{"formula": "sodium lead iodide NaPbI3", "sg": "#221", "xc": "LDA", "mean atomic volume [A^3/atom]": 45.7}
{"formula": "ideal beta-cristobalite GeO2", "sg": "#227", "xc": "r2SCAN+D3(BJ)", "calculated E_gap [eV]": 3.62, "expt.": "GeO2 (rutile, P42/mnm): band gap 4.68 eV"}
{"formula": "4H-SiC", "xc": "vdW-DF-C09", "enthalpy of formation [eV atom⁻¹]": -0.26, "expt.": "formation enthalpy -66.6 kJ/mol, or -0.345 eV/atom (4H)"}
{"formula": "SnSi6C7", "sg": "#160", "case": "ε_biax = -2% in the (0001) plane", "xc": "r2SCAN", "out-of-plane strain normal to (0001) [%]": 0.430}
{"formula": "Zr2HfO6", "sg": "I4/mmm", "case": "at 6 GPa", "xc": "vdW-DF-cx", "mean atomic volume [A^3/atom]": 10.7}
{"formula": "Cu2InScO4", "sg": "P-3m1", "case": "+0.75% biaxial strain in the (11-20) plane", "xc": "PBE", "out-of-plane strain normal to (11-20) [%]": -0.654}
{"formula": "GeSnS3Se", "sg": "P3m1", "case": "on the lattice of ZrSnS3Se", "xc": "HSE06", "calculated minimum vertical band gap [eV]": 1.200}
{"formula": "Mn3CdZn2", "sg": "Cmmm", "xc": "MACE-MPA-0 (machine-learned potential)", "VRH shear modulus G [GPa]": 45.93, "VRH Young's modulus [GPa]": 117.6, "Poisson's ratio (Voigt–Reuss–Hill average)": 0.280, "isotropic aggregate V_P [km/s]": 4.473, "transverse wave speed c_T in a polycrystalline solid [km/s]": 2.471, "elastic Debye temperature θ_D [K]": 332.3}
{"formula": "indium barium niobium oxide InBa2NbO6", "sg": "#123", "case": "at a pressure of 1.5 GPa", "xc": "PBEsol", "mean atomic volume [A^3/atom]": 14.1}
{"formula": "Y3Sc2InN6", "sg": "P2/m", "case": "-1.5% uniaxial strain along [100]", "xc": "PBEsol", "mean atomic volume [A^3/atom]": 12.9}
{"formula": "Al2B3N3P2", "sg": "#8", "xc": "r2SCAN", "calculated minimum vertical band gap [eV]": 1.865}
{"formula": "CuNiRh2F12", "sg": "P-1", "xc": "PET-OMat-S (machine-learned potential)", "remark": "without LO-TO splitting", "maximum zone-center phonon frequency (no LO-TO splitting) [1/cm]": 611}
{"formula": "zirconium titanium iodide ZrTiI8", "sg": "#5", "xc": "PBE", "remark": "doubtful: it includes the strain energy of another functional's geometry", "enthalpy of formation [eV atom⁻¹]": -1.02}
{"formula": "europium cadmium oxide Eu3CdO4", "sg": "#221", "xc": "MACE-MPA-0 (machine-learned potential)", "lowest zone-center optical phonon frequency (negative if imaginary) [1/cm]": 85.14}
{"formula": "β-Si3N4", "sg": "P63/m", "case": "at 4 GPa", "xc": "PBEsol", "ΔV/V_0 [%]": -1.586}
{"formula": "cadmium oxide CdO", "sg": "#154", "case": "keeping the HgO lattice", "xc": "r2SCAN+D3(BJ)", "calculated E_gap [eV]": 0.00, "expt.": "unstrained CdO (Fm-3m): optical gap 2.3 eV"}
{"formula": "wurtzite InSb", "sg": "P63mc", "xc": "LDA", "enthalpy of formation [eV atom⁻¹]": -0.10, "expt.": "InSb (zincblende, F-43m): formation enthalpy -30.5 kJ/mol, or -0.158 eV/atom (300 K)"}
{"formula": "FeGeSi", "sg": "#69", "xc": "TPSS", "remark": "doubtful: it includes the strain energy of another functional's geometry", "enthalpy of formation [eV atom⁻¹]": -0.21}
{"formula": "NiSi", "sg": "Pm-3m", "case": "on the lattice of NiAl", "xc": "PBE", "remark": "without LO-TO splitting", "maximum zone-center phonon frequency (no LO-TO splitting) [1/cm]": 173, "expt.": "NiSi (Pnma): highest zone-centre phonon 398 cm⁻¹ (film, Raman scattering at room temperature)"}
{"formula": "PdNiSi", "sg": "P-62m", "case": "+4.5% uniaxial strain along [0001]", "xc": "PBEsol", "mean atomic volume [A^3/atom]": 12.4}
{"formula": "Cd4Te3Se", "case": "sheet", "xc": "PBE", "mean nearest-neighbor separation [Å]": 2.890, "thickness d from the bottommost to the topmost atom [Å]": 3.777, "cell parameter a [Å]": 5.801, "mean radius of the first coordination shell around the cadmium site [Å]": 2.963}
{"formula": "InBN2", "sg": "#156", "xc": "PW91", "CBM effective mass [m_0]": 0.17}
{"formula": "Ti3VSi2Ge2", "sg": "#47", "xc": "PBE", "mean atomic volume [A^3/atom]": 15.1}
{"formula": "LaCo2Si", "sg": "R-3m", "xc": "PBEsol", "density of electronic states g(E) within roughly 0.2 eV on either side of the Fermi level [states/eV per atom]": 0.849, "avg. Fermi velocity v_F [10⁵ m/s]": 2.587}